Relaxed structures from a DFT study of interstitial W in Sb2S3 (Pnma)

They can include metastable forms and reference structures, such as a clean host or a free molecule. Learned potentials proposed many of the starting structures, and made any amorphous part.

A periodic cell (S72Sb48W, charge +1, atomic moments summing to 0.8 μB), relaxed in r2SCAN+rVV10:
121
Lattice="0 11.4668 -11.2231 0 -11.4668 -11.2231 -11.522 0 -11.2231" pbc="T T T"
Sb -11.457 3.144 -29.734
Sb -9.597 -1.165 -28.104
S -7.691 1.442 -27.04
S -7.684 -2.268 -26.337
Sb -9.645 2.578 -25.886
S -9.588 -5.208 -25.557
S -9.616 6.26 -25.551
S -5.787 0.532 -24.267
S -9.658 0.56 -24.262
Sb -9.606 -3.178 -24.053
Sb -5.762 -3.097 -23.983
S -11.516 -8.014 -23.472
S -7.705 3.461 -23.463
S -11.516 -4.277 -22.782
S -7.666 -4.266 -22.786
S -7.684 7.193 -22.779
Sb -11.488 -10.315 -22.565
Sb -7.75 1.16 -22.555
Sb -3.855 1.156 -22.543
Sb -5.799 4.564 -21.779
Sb -9.585 -6.904 -21.726
Sb -9.627 4.574 -21.712
S -5.767 -1.455 -21.422
S -1.922 -1.457 -21.422
S -9.598 -1.427 -21.435
S -9.606 10.033 -21.433
S -9.581 -9.191 -20.751
S -9.626 2.292 -20.731
S -5.771 2.308 -20.745
S -1.92 2.304 -20.748
Sb -3.843 -2.601 -20.177
Sb -7.702 -2.539 -20.165
Sb -11.506 8.928 -20.16
Sb -11.506 -2.531 -20.139
Sb -7.69 8.937 -20.139
S -11.512 -6.28 -19.976
S -7.688 5.195 -19.966
S -3.84 5.22 -20.001
S -7.712 -6.235 -19.928
S -3.853 -6.226 -19.898
S -11.503 5.246 -19.916
S -3.843 -0.588 -18.685
Sb -3.846 3.1 -18.743
S -11.487 -0.501 -18.637
S -7.673 -0.525 -18.635
S -0.004 -0.518 -18.641
S -7.711 10.968 -18.641
Sb -7.758 3.144 -18.514
Sb -7.676 -8.286 -18.418
S -5.772 -3.48 -17.872
S -1.914 -3.482 -17.875
S -9.603 8.029 -17.851
S -5.776 8.068 -17.876
S -9.602 -3.437 -17.838
S -5.739 4.261 -17.292
S -1.938 4.264 -17.296
S -9.621 -7.182 -17.171
S -9.591 4.283 -17.173
S -5.792 -7.173 -17.138
S -1.908 -7.176 -17.141
Sb -9.599 -1.164 -16.871
Sb -5.769 -1.21 -16.905
Sb -1.905 -1.212 -16.908
Sb -5.762 10.329 -16.885
S -3.839 1.253 -16.195
Sb -7.673 -4.558 -16.08
Sb -3.845 -4.569 -16.076
Sb -0.007 -4.559 -16.088
Sb -11.503 -4.542 -16.072
Sb -7.701 6.923 -16.078
Sb -3.839 6.988 -16.121
S -3.848 -10.001 -15.797
S -7.641 1.448 -15.766
S -0.044 1.449 -15.778
S -3.841 9.261 -15.156
S -11.519 -2.268 -15.106
S -7.671 -2.288 -15.106
S -3.837 -2.302 -15.111
S -0.009 -2.289 -15.116
Sb -6.197 3.389 -14.911
Sb -1.483 3.392 -14.914
Sb -9.571 2.577 -14.66
Sb -5.781 -8.894 -14.567
Sb -1.915 -8.893 -14.568
S -5.763 -5.197 -14.323
S -1.918 -5.199 -14.33
S -5.715 6.367 -14.342
S -1.971 6.363 -14.338
W -3.839 1.868 -14.149
S -1.917 -10.94 -13.05
S -9.57 0.555 -13.043
S -5.491 0.572 -12.95
S -2.18 0.573 -12.943
Sb -9.601 -3.172 -12.826
Sb -5.754 -3.157 -12.805
Sb -1.924 -3.164 -12.812
Sb -1.928 8.367 -12.757
S -3.848 -8.025 -12.271
S -7.649 3.483 -12.197
S -0.043 3.499 -12.181
S -3.839 3.375 -12.12
S -3.837 -4.271 -11.551
S -3.846 7.209 -11.552
S -0.02 7.202 -11.56
Sb -7.667 1.212 -11.29
Sb -0.057 1.216 -11.304
Sb -3.857 1.1 -10.967
Sb -1.887 -6.91 -10.565
Sb -5.802 4.602 -10.42
Sb -1.883 4.61 -10.414
S -5.758 -1.462 -10.167
S -1.914 -1.461 -10.168
S -5.813 2.332 -9.407
S -1.883 2.343 -9.397
Sb -3.835 -2.565 -8.895
S -3.836 -0.507 -7.416
Sb -3.848 3.214 -7.189
Sb -0.016 3.181 -7.203
S -1.901 -3.398 -6.651
Sb -1.91 -1.137 -5.66
S -0.004 1.444 -4.596

A periodic cell (S72Sb48W, charge +3, atomic moments summing to 2.4 μB), relaxed in r2SCAN+rVV10:
121
Lattice="0 11.4668 -11.2231 0 -11.4668 -11.2231 -11.522 0 -11.2231" pbc="T T T"
Sb -11.496 -2.466 -31.183
Sb -9.535 -1.147 -28.109
S -7.764 1.449 -27.111
S -11.5 -2.279 -26.312
S -7.704 -2.276 -26.329
Sb -9.611 2.554 -25.751
S -9.606 -5.2 -25.508
S -9.619 6.267 -25.511
S -5.81 0.447 -24.583
S -9.626 0.5 -24.242
Sb -5.764 -3.178 -24.082
Sb -9.585 -3.191 -23.943
S -7.61 3.366 -23.456
S -11.51 3.417 -23.45
Sb -3.841 1.118 -23.331
S -7.634 -4.235 -22.726
S -7.706 7.135 -22.727
Sb -11.426 -10.345 -22.502
Sb -7.78 1.118 -22.486
Sb -9.686 -6.953 -21.77
Sb -9.514 4.509 -21.759
Sb -5.685 4.418 -21.625
S -9.617 -1.48 -21.357
S -9.613 10.003 -21.356
S -5.531 -1.292 -21.337
S -2.127 -1.303 -21.339
S -9.685 -9.253 -20.794
S -9.525 2.208 -20.784
W -3.835 0.491 -20.728
S -5.695 2.084 -20.61
S -1.977 2.093 -20.606
Sb -3.845 -2.701 -20.127
Sb -7.68 8.89 -20.138
S -7.773 -6.268 -19.998
S -3.846 -6.223 -19.973
S -7.578 5.09 -19.982
S -11.435 5.199 -19.994
Sb -7.746 -2.49 -19.932
S -3.84 5.142 -19.87
S -3.839 -0.609 -18.564
S -7.669 -0.433 -18.558
S -7.647 10.941 -18.642
Sb -7.748 -8.269 -18.454
S -0.017 -0.431 -18.545
Sb -11.46 3.194 -18.459
Sb -7.649 3.131 -18.324
Sb -0.032 3.134 -18.319
Sb -3.841 3.174 -18.227
S -9.539 -3.369 -17.989
S -9.668 8.085 -17.955
S -5.788 -3.417 -17.785
S -1.913 -3.421 -17.77
S -5.762 8.019 -17.847
S -5.817 -7.184 -17.23
S -1.876 -7.188 -17.233
S -9.648 -7.142 -17.173
S -9.556 4.321 -17.178
S -5.785 4.319 -17.081
S -1.899 4.317 -17.081
Sb -9.68 -1.138 -16.899
Sb -5.74 10.307 -16.895
Sb -5.868 -1.195 -16.69
Sb -1.821 -1.192 -16.691
Sb -3.862 6.954 -16.2
Sb -0.019 -4.569 -16.058
S -3.846 -9.926 -15.978
Sb -7.668 -4.576 -16.049
Sb -3.842 -4.563 -16.041
Sb -7.697 6.896 -16.003
S -11.448 1.451 -15.894
S -7.671 1.459 -15.757
S -3.839 1.481 -15.752
S -0.016 1.46 -15.751
S -11.508 -2.271 -15.129
S -7.721 -2.278 -15.101
S -3.848 9.164 -15.115
S -3.852 -2.303 -15.045
Sb -5.807 -8.826 -14.784
Sb -1.881 -8.824 -14.786
Sb -9.601 2.557 -14.533
Sb -5.756 2.576 -14.471
Sb -1.931 2.576 -14.46
S -5.8 -5.227 -14.329
S -1.906 -5.225 -14.332
S -5.788 6.266 -14.343
S -1.905 6.259 -14.342
S -1.879 -11.023 -13.37
S -9.583 0.5 -13.03
S -5.745 0.514 -13.003
S -1.942 0.511 -13
Sb -1.933 8.284 -12.857
Sb -9.637 -3.194 -12.724
Sb -5.781 -3.211 -12.739
Sb -1.926 -3.213 -12.738
S -3.843 -7.995 -12.54
S -0.072 -8.094 -12.245
S -7.696 3.418 -12.235
S -3.843 3.439 -12.226
S -3.841 7.19 -11.573
S -3.856 -4.355 -11.544
S -0.003 -4.334 -11.507
S -0.06 7.236 -11.493
Sb -7.647 1.141 -11.258
Sb -0.042 1.138 -11.255
Sb -3.845 1.17 -11.238
Sb -5.805 4.576 -10.486
Sb -1.879 4.575 -10.48
Sb -1.993 -7.042 -10.397
S -5.766 -1.479 -10.211
S -1.946 -1.477 -10.213
S -5.786 2.307 -9.486
S -1.907 2.307 -9.478
Sb -3.852 -2.575 -8.939
Sb -0.029 -2.581 -8.922
S -0.098 -6.377 -8.76
S -3.851 -0.531 -7.435
S -0.054 -0.525 -7.427
Sb -3.845 3.181 -7.311
S -1.941 -3.448 -6.629
Sb -1.944 -1.166 -5.672
Sb -0.024 -4.576 -4.775

A periodic cell (S72Sb48W, charge +5, atomic moments summing to 0.8 μB), relaxed in r2SCAN+rVV10:
121
Lattice="0 11.4668 -11.2231 0 -11.4668 -11.2231 -11.522 0 -11.2231" pbc="T T T"
S -11.493 -0.422 -29.779
Sb -9.495 -1.075 -28.202
S -7.768 1.451 -27.125
S -11.479 -2.256 -26.329
S -7.712 -2.298 -26.279
Sb -9.604 2.546 -25.764
S -9.667 -5.184 -25.5
S -9.539 6.281 -25.491
S -5.828 0.432 -24.576
Sb -5.881 -3.095 -24.23
S -9.644 0.497 -24.246
Sb -9.634 -3.173 -23.895
S -11.494 3.422 -23.433
S -7.601 3.35 -23.449
Sb -3.847 1.078 -23.288
S -7.659 -4.189 -22.761
S -7.632 7.113 -22.7
Sb -11.41 -10.383 -22.544
Sb -7.795 1.085 -22.525
Sb -9.709 -6.98 -21.775
Sb -9.503 4.495 -21.765
Sb -5.675 4.422 -21.622
S -9.654 -1.532 -21.337
S -5.483 -1.203 -21.321
S -2.194 -1.207 -21.323
S -9.547 9.946 -21.33
S -9.69 -9.266 -20.783
S -9.517 2.208 -20.771
Sb -3.841 -2.951 -20.707
S -5.652 2.028 -20.686
S -2.023 2.026 -20.693
W -3.838 0.44 -20.509
Sb -7.605 8.853 -20.173
S -7.79 -6.255 -20.003
S -3.847 -6.218 -19.981
S -7.546 5.077 -19.986
S -11.424 5.222 -19.996
S -3.837 5.148 -19.872
Sb -7.826 -2.55 -19.836
Sb -11.38 8.923 -19.843
S -7.589 10.944 -18.672
S -7.703 -0.423 -18.564
Sb -7.739 -8.261 -18.464
Sb -11.467 3.207 -18.47
S -3.845 -0.228 -18.442
Sb -7.632 3.14 -18.302
Sb -0.044 3.139 -18.295
Sb -3.837 3.239 -18.119
S -9.548 -3.357 -18.025
S -9.655 8.114 -18.024
S -5.756 -3.355 -17.795
S -1.929 -3.346 -17.796
S -5.745 8.015 -17.806
S -5.821 -7.161 -17.221
S -1.873 -7.162 -17.225
S -9.668 -7.148 -17.183
S -9.534 4.313 -17.19
Sb -9.685 -1.072 -16.988
S -5.797 4.373 -17.043
S -1.877 4.372 -17.039
Sb -5.726 10.322 -16.896
Sb -5.924 -1.222 -16.568
Sb -1.743 -1.201 -16.591
Sb -3.84 6.975 -16.242
Sb -0.067 -4.577 -16.051
Sb -3.835 -4.515 -16.119
S -3.848 -9.919 -15.976
Sb -7.596 -4.58 -16.048
Sb -11.51 -4.616 -15.912
S -11.44 1.454 -15.908
Sb -7.704 6.857 -15.931
S -7.666 1.467 -15.763
S -0.017 1.466 -15.756
S -3.84 1.553 -15.72
S -11.489 -2.298 -15.053
S -7.723 -2.263 -15.094
S -3.841 -2.261 -15.06
S -3.84 9.156 -15.082
Sb -5.805 -8.836 -14.76
Sb -1.881 -8.829 -14.771
Sb -9.605 2.548 -14.541
S -5.759 -5.201 -14.354
S -1.918 -5.193 -14.357
Sb -5.772 2.6 -14.423
Sb -1.917 2.601 -14.414
S -1.889 6.249 -14.307
S -5.799 6.262 -14.319
S -1.869 -11.03 -13.358
S -9.56 0.486 -13.041
S -5.744 0.524 -12.997
S -1.94 0.526 -12.989
Sb -1.804 8.372 -13.017
Sb -9.574 -3.177 -12.67
Sb -5.75 -3.202 -12.722
Sb -1.931 -3.2 -12.715
S -3.841 -8.044 -12.565
S -0.085 -8.12 -12.243
S -7.711 3.418 -12.22
S -3.841 3.458 -12.241
S -3.841 7.225 -11.669
S -3.84 -4.373 -11.549
S -0.046 -4.357 -11.483
S -0.029 7.282 -11.53
Sb -7.649 1.148 -11.231
Sb -3.849 1.192 -11.242
Sb -0.045 1.153 -11.219
Sb -5.825 4.585 -10.479
Sb -1.862 4.588 -10.474
Sb -2.013 -7.042 -10.391
S -5.716 -1.467 -10.219
S -1.965 -1.464 -10.214
S -5.792 2.32 -9.481
S -1.903 2.324 -9.472
Sb -0.074 -2.621 -8.95
Sb -3.841 -2.584 -8.93
S -0.13 -6.395 -8.765
S -3.838 -0.536 -7.414
S -0.082 -0.53 -7.448
Sb -3.844 3.207 -7.278
S -1.932 -3.452 -6.587
Sb -1.943 -1.154 -5.662

A periodic cell (S72Sb48W, charge +4, atomic moments summing to 1.6 μB), relaxed in r2SCAN+rVV10:
121
Lattice="0 11.4668 -11.2231 0 -11.4668 -11.2231 -11.522 0 -11.2231" pbc="T T T"
S -11.414 -0.659 -29.799
Sb -11.416 3.146 -29.607
Sb -9.53 -1.288 -28.175
S -11.446 1.377 -27.057
S -7.653 1.375 -26.998
S -11.455 -2.36 -26.315
S -7.698 -2.298 -26.009
Sb -9.572 2.514 -25.786
S -9.597 6.251 -25.557
S -9.67 -5.296 -25.205
S -9.583 0.523 -24.179
S -5.743 0.542 -24.179
Sb -9.646 -3.095 -23.783
Sb -5.738 -3.097 -23.792
S -7.673 3.466 -23.459
S -7.699 7.265 -22.824
S -7.688 -4.198 -22.589
Sb -3.928 1.19 -22.452
Sb -11.441 1.169 -22.437
Sb -7.673 1.207 -22.438
Sb -9.67 4.537 -21.871
Sb -5.613 4.597 -21.846
Sb -9.557 -6.888 -21.659
S -9.653 10.083 -21.519
S -1.869 -1.415 -21.37
S -9.657 -1.45 -21.334
S -5.715 -1.444 -21.326
S -9.551 -9.177 -20.714
S -9.605 2.339 -20.74
S -5.746 2.378 -20.744
S -1.983 2.389 -20.502
Sb -7.689 8.927 -20.422
Sb -11.488 8.865 -20.271
Sb -3.788 -2.53 -20.085
S -7.675 5.341 -20.067
Sb -7.681 -2.545 -20.027
S -3.835 5.324 -19.955
S -11.427 -6.263 -19.902
S -7.64 -6.259 -19.92
S -3.887 -6.261 -19.914
Sb -3.672 3.206 -18.677
S -7.709 10.883 -18.713
S -7.699 -0.491 -18.576
S -3.754 -0.519 -18.549
Sb -7.646 -8.304 -18.397
W -7.728 6.174 -17.965
S -5.865 7.782 -17.991
S -9.629 -3.422 -17.857
S -5.751 -3.403 -17.85
Sb -7.699 2.801 -17.881
S -9.528 7.78 -17.866
S -1.849 -3.513 -17.76
S -9.447 4.452 -17.253
S -1.941 -7.212 -17.202
S -1.842 4.225 -17.215
S -9.529 -7.181 -17.125
S -5.763 -7.185 -17.111
S -6.11 4.529 -17.121
Sb -5.87 10.126 -16.985
Sb -9.67 -1.155 -16.858
Sb -1.829 -1.225 -16.774
Sb -5.704 -1.146 -16.839
Sb -11.502 -4.588 -16.095
Sb -3.874 -4.578 -16.085
Sb -7.691 -4.548 -16.08
Sb -3.759 6.837 -16.065
Sb -0.12 -4.626 -16.012
S -3.863 -10.081 -15.826
S -11.514 1.527 -15.823
S -3.844 1.563 -15.787
S -7.754 1.468 -15.706
Sb -7.703 6.829 -15.27
S -7.692 -2.28 -15.083
S -3.836 -2.296 -15.111
S -3.941 9.088 -15.119
Sb -5.753 -8.932 -14.587
Sb -1.946 -8.926 -14.609
Sb -1.864 2.532 -14.607
Sb -9.694 2.594 -14.401
S -5.784 -5.211 -14.329
S -1.976 -5.225 -14.29
Sb -5.618 2.621 -14.281
S -1.915 6.225 -14.321
S -5.722 6.177 -13.999
S -1.858 0.511 -13.056
S -1.942 -10.934 -13.041
S -9.637 0.522 -13.015
S -5.737 0.489 -13.017
Sb -9.629 -3.141 -12.902
Sb -5.776 -3.14 -12.9
Sb -1.933 -3.17 -12.764
Sb -1.948 8.275 -12.806
S -3.832 3.397 -12.342
S -3.782 -7.99 -12.191
S -0.038 -8.01 -12.195
S -7.676 3.412 -12.247
S -0.006 3.454 -12.209
S -3.866 -4.269 -11.563
S -0.015 7.189 -11.581
Sb -0.006 -10.355 -11.41
S -0.09 -4.29 -11.436
Sb -3.787 1.095 -11.413
S -3.784 7.181 -11.442
Sb -7.653 1.246 -11.071
Sb -1.825 -6.833 -10.402
Sb -5.768 4.585 -10.443
Sb -1.932 4.608 -10.392
S -5.735 -1.388 -10.275
S -1.98 -1.42 -10.16
S -5.75 2.282 -9.524
S -1.875 2.345 -9.378
Sb -3.886 -2.615 -9.033
Sb -0.06 -2.533 -8.869
S -0.023 5.293 -8.77
S -3.968 -0.655 -7.36
Sb -0.077 3.211 -7.397
S -0.107 -0.526 -7.338
Sb -3.868 3.162 -7.172
S -2.013 -3.528 -6.554
Sb -2.04 -1.234 -5.568
S -0.038 -2.317 -3.889

A periodic cell (S36Sb24W, charge +4, atomic moments summing to 1.5 μB), relaxed in r2SCAN+rVV10 with forces of up to 0.12 eV/Å left:
61
Lattice="0 0 -11.2231 0 -11.4668 0 -11.522 0 0" pbc="T T T"
Sb -7.727 -10.221 -11.125
Sb -9.611 -6.918 -10.577
Sb -5.777 -6.898 -10.533
Sb -1.93 -6.838 -10.46
S -9.615 -1.491 -10.198
S -5.756 -1.47 -10.148
S -1.898 -1.414 -10.036
S -1.949 -9.337 -9.667
S -9.594 -9.18 -9.494
S -5.812 -9.183 -9.469
Sb -11.502 -2.575 -8.87
Sb -7.672 -2.583 -8.945
S -0.078 -6.341 -8.756
S -7.7 -6.23 -8.769
Sb -3.842 -2.571 -8.847
S -3.793 -6.368 -8.743
Sb -7.591 -8.314 -7.478
S -7.686 -0.504 -7.438
S -11.403 -0.532 -7.292
S -3.863 -0.517 -7.318
Sb -3.796 -8.31 -7.068
Sb -0.086 -8.298 -7.113
S -9.483 -3.476 -6.461
S -5.813 -3.456 -6.515
S -1.889 -3.416 -6.545
S -9.64 -7.184 -5.969
S -5.74 -7.201 -5.985
S -1.918 -7.116 -5.865
Sb -9.548 -1.153 -5.752
Sb -5.681 -1.149 -5.725
Sb -1.887 -1.239 -5.401
Sb -7.705 -4.713 -4.792
Sb -3.84 -4.551 -4.805
Sb -0.031 -4.544 -4.787
S -7.713 -9.836 -4.722
S -0.031 -9.908 -4.583
S -3.832 -9.934 -4.536
S -11.505 -2.269 -3.805
S -3.844 -2.248 -3.848
Sb -9.699 -8.516 -3.675
S -7.447 -2.528 -3.456
W -7.886 -0.276 -3.396
Sb -1.93 -8.807 -3.271
Sb -5.672 -8.712 -3.346
S -9.61 -5.259 -3.041
S -5.681 -5.271 -3.032
S -1.915 -5.192 -3.046
S -6.092 -11.033 -2.107
S -9.49 -11.088 -1.985
S -1.921 -10.951 -1.813
Sb -1.885 -3.213 -1.501
Sb -9.597 -3.255 -1.402
Sb -5.645 -3.285 -1.417
S -11.467 -8.066 -1.08
S -3.974 -8.13 -1.117
S -7.699 -8.011 -0.991
S -7.623 -4.342 -0.209
S -0.015 -4.341 -0.193
S -3.688 -4.375 -0.146
Sb -3.712 -10.331 -0.047
Sb -0.12 -10.27 -0.031

A periodic cell (S36Sb24W, charge +4, atomic moments summing to 1.6 μB), relaxed in r2SCAN+rVV10 with forces of up to 0.11 eV/Å left:
61
Lattice="0 0 -11.2231 0 -11.4668 0 -11.522 0 0" pbc="T T T"
Sb -11.514 -10.164 -11.195
Sb -3.814 -10.156 -11.194
Sb -1.883 -6.867 -10.535
S -9.592 -1.475 -10.309
S -5.766 -1.507 -10.306
S -1.922 -1.357 -10.344
Sb -9.663 -6.741 -10.11
Sb -5.617 -6.741 -10.112
S -1.894 -9.108 -9.492
S -9.59 -9.059 -9.311
S -5.688 -9.054 -9.287
Sb -3.794 -2.58 -9.18
Sb -0.022 -2.564 -9.196
Sb -7.682 -2.521 -8.908
S -3.717 -6.168 -8.523
S -0.051 -6.168 -8.534
S -7.65 -6.144 -8.45
S -3.77 -0.59 -7.47
S -0.032 -0.604 -7.475
S -7.677 -0.515 -7.476
Sb -7.645 -8.369 -7.242
Sb -11.512 -8.284 -7.128
Sb -3.776 -8.29 -7.133
S -9.601 -3.426 -6.781
S -5.736 -3.411 -6.806
S -1.896 -3.526 -6.587
S -9.569 -7.28 -5.842
S -5.71 -7.282 -5.84
S -1.862 -7.142 -5.796
Sb -1.908 -1.09 -5.825
Sb -9.583 -1.165 -5.678
Sb -5.749 -1.163 -5.684
Sb -7.671 -4.452 -5.417
Sb -3.693 -4.593 -5.028
Sb -0.134 -4.617 -5.004
S -7.69 -10.148 -4.662
S -3.834 -9.992 -4.473
S -0.016 -9.994 -4.48
S -7.662 -2.348 -4.092
S -11.384 -2.389 -3.894
S -3.942 -2.377 -3.93
Sb -9.537 -8.887 -3.518
Sb -5.834 -8.882 -3.524
Sb -1.916 -8.796 -3.184
S -1.914 -5.148 -3.19
S -9.485 -5.269 -3.093
S -5.763 -5.264 -3.052
W -7.627 -6.25 -2.192
S -9.537 -10.843 -1.783
S -5.788 -10.828 -1.787
S -1.899 -10.833 -1.692
Sb -9.66 -3.081 -1.714
Sb -5.645 -3.083 -1.653
Sb -1.888 -3.026 -1.735
S -11.46 -7.893 -0.946
S -3.85 -7.882 -0.943
S -7.635 -7.888 -0.613
S -7.639 -4.52 -0.592
S -0.015 -4.187 -0.458
S -3.751 -4.183 -0.42
Sb -7.67 -10.42 -0.165

A periodic cell (S72Sb48W), relaxed in r2SCAN+rVV10:
121
Lattice="0 11.4668 -11.2231 0 -11.4668 -11.2231 -11.522 0 -11.2231" pbc="T T T"
Sb -11.452 3.157 -29.761
Sb -9.602 -1.144 -28.089
S -7.696 1.457 -27.061
S -7.685 -2.261 -26.332
Sb -9.671 2.588 -25.92
S -9.588 -5.187 -25.544
S -9.61 6.28 -25.533
S -5.795 0.549 -24.29
S -9.677 0.575 -24.291
Sb -9.605 -3.151 -24.034
Sb -5.763 -3.044 -23.987
S -11.503 -8.012 -23.506
S -7.718 3.468 -23.496
S -11.516 -4.26 -22.774
S -7.66 -4.235 -22.786
S -7.686 7.207 -22.775
Sb -11.456 -10.297 -22.568
Sb -7.771 1.18 -22.565
Sb -3.851 1.175 -22.569
Sb -5.802 4.567 -21.813
Sb -9.584 -6.907 -21.74
Sb -9.627 4.572 -21.727
S -9.593 -1.412 -21.414
S -5.76 -1.422 -21.401
S -1.924 -1.427 -21.404
S -9.602 10.048 -21.411
S -9.591 -9.173 -20.752
S -5.77 2.316 -20.781
S -1.918 2.307 -20.793
S -9.614 2.308 -20.73
Sb -3.841 -2.585 -20.179
Sb -7.689 -2.526 -20.16
Sb -11.509 8.938 -20.157
Sb -11.498 -2.523 -20.121
Sb -7.691 8.938 -20.122
S -7.681 5.217 -20.002
S -3.84 5.225 -20.048
S -7.719 -6.211 -19.949
S -3.854 -6.212 -19.932
S -11.5 5.268 -19.938
S -3.841 -0.571 -18.676
Sb -3.843 3.125 -18.736
S -11.49 -0.491 -18.626
S -7.679 -0.511 -18.629
S -0.006 -0.508 -18.632
S -7.704 10.973 -18.631
Sb -7.667 -8.272 -18.465
Sb -7.758 3.161 -18.548
S -5.767 -3.467 -17.853
S -1.914 -3.467 -17.861
S -5.771 8.075 -17.859
S -9.595 -3.423 -17.825
S -9.602 8.046 -17.837
S -5.726 4.287 -17.335
S -1.949 4.29 -17.332
S -9.634 -7.165 -17.197
S -5.787 -7.159 -17.174
S -1.911 -7.157 -17.174
S -9.578 4.298 -17.191
Sb -5.76 -1.189 -16.899
Sb -1.907 -1.189 -16.901
Sb -9.588 -1.144 -16.857
Sb -5.76 10.343 -16.878
S -3.82 1.305 -16.233
Sb -3.838 -4.563 -16.064
Sb -7.662 -4.548 -16.076
Sb -0.014 -4.549 -16.087
Sb -7.699 6.92 -16.056
Sb -3.842 6.997 -16.081
Sb -11.498 -4.543 -16.045
S -3.851 -9.983 -15.824
S -11.52 1.463 -15.841
S -7.63 1.485 -15.809
S -0.06 1.482 -15.814
S -11.516 -2.256 -15.094
S -7.67 -2.276 -15.1
S -3.836 -2.292 -15.105
S -0.006 -2.276 -15.115
S -3.84 9.276 -15.137
Sb -6.124 3.411 -14.929
Sb -1.559 3.417 -14.924
Sb -9.549 2.587 -14.695
Sb -5.787 -8.885 -14.589
Sb -1.915 -8.883 -14.593
S -5.758 -5.192 -14.316
S -1.911 -5.191 -14.321
S -5.722 6.396 -14.312
S -1.963 6.394 -14.307
W -3.84 1.976 -14.197
S -1.906 -10.918 -13.071
S -9.541 0.564 -13.073
S -5.457 0.536 -12.971
S -2.225 0.535 -12.971
Sb -9.604 -3.145 -12.808
Sb -5.756 -3.145 -12.801
Sb -1.924 -3.149 -12.802
Sb -1.93 8.422 -12.76
S -3.851 -8.015 -12.308
S -7.624 3.47 -12.241
S -0.06 3.487 -12.223
S -3.838 3.379 -12.142
S -3.835 -4.257 -11.551
S -0.028 7.235 -11.559
S -3.849 7.261 -11.555
Sb -7.585 1.179 -11.394
Sb -0.128 1.19 -11.391
Sb -3.853 1.04 -11.045
Sb -1.887 -6.906 -10.596
Sb -5.803 4.593 -10.444
Sb -1.883 4.604 -10.436
S -5.754 -1.466 -10.156
S -1.914 -1.467 -10.156
S -5.826 2.357 -9.401
S -1.86 2.369 -9.392
Sb -3.834 -2.567 -8.872
S -0.003 -6.266 -8.791
S -3.836 -0.498 -7.412
Sb -3.845 3.222 -7.231
Sb -0.023 3.197 -7.245
S -1.903 -3.397 -6.631
Sb -1.908 -1.13 -5.652

A periodic cell (S36Sb24W), relaxed in r2SCAN+rVV10 with forces of up to 0.15 eV/Å left:
61
Lattice="0 0 -11.2231 0 -11.4668 0 -11.522 0 0" pbc="T T T"
Sb -9.576 -6.934 -10.518
Sb -2.046 -6.428 -10.489
W -3.867 -8.614 -10.436
Sb -5.582 -6.359 -10.43
S -9.614 -1.413 -10.169
S -1.891 -1.551 -10.132
S -5.833 -1.536 -10.125
S -9.613 -9.223 -9.554
S -2.05 -9.484 -9.354
S -5.664 -9.457 -9.303
Sb -11.48 -2.589 -8.862
Sb -7.752 -2.588 -8.874
S -0.073 -6.355 -8.785
S -7.624 -6.338 -8.761
Sb -3.859 -2.604 -8.833
S -3.809 -6.208 -8.604
S -11.511 -0.536 -7.384
S -7.708 -0.541 -7.381
S -3.851 -0.538 -7.383
Sb -7.616 -8.336 -7.199
Sb -0.026 -8.322 -7.15
Sb -3.816 -8.435 -6.853
S -5.76 -3.42 -6.61
S -1.916 -3.41 -6.616
S -9.593 -3.434 -6.545
S -9.603 -7.152 -6.002
S -5.761 -7.151 -5.918
S -1.879 -7.139 -5.883
Sb -5.784 -1.152 -5.634
Sb -9.604 -1.132 -5.608
Sb -1.916 -1.148 -5.632
Sb -11.49 -4.527 -4.813
Sb -7.688 -4.519 -4.828
Sb -3.833 -4.511 -4.792
S -11.491 -9.993 -4.57
S -7.746 -10.004 -4.574
S -3.875 -9.905 -4.553
S -7.658 -2.242 -3.873
S -3.838 -2.234 -3.861
S -0.025 -2.24 -3.87
Sb -9.613 -8.852 -3.388
Sb -5.792 -8.822 -3.186
Sb -1.94 -8.823 -3.177
S -9.588 -5.116 -3.079
S -5.76 -5.128 -3.074
S -1.894 -5.127 -3.067
S -5.828 -11.012 -1.934
S -1.89 -11.015 -1.931
S -9.613 -10.867 -1.749
Sb -9.575 -3.048 -1.556
S -3.858 -7.863 -1.465
Sb -5.783 -3.102 -1.536
Sb -1.849 -3.102 -1.53
S -7.585 -7.977 -0.958
S -0.128 -7.986 -0.975
Sb -3.869 -11.151 -0.349
S -11.433 -4.219 -0.323
S -7.706 -4.243 -0.325
S -3.819 -4.231 -0.301
Sb -0.021 -10.251 -0.03
Sb -7.721 -10.249 -0.034
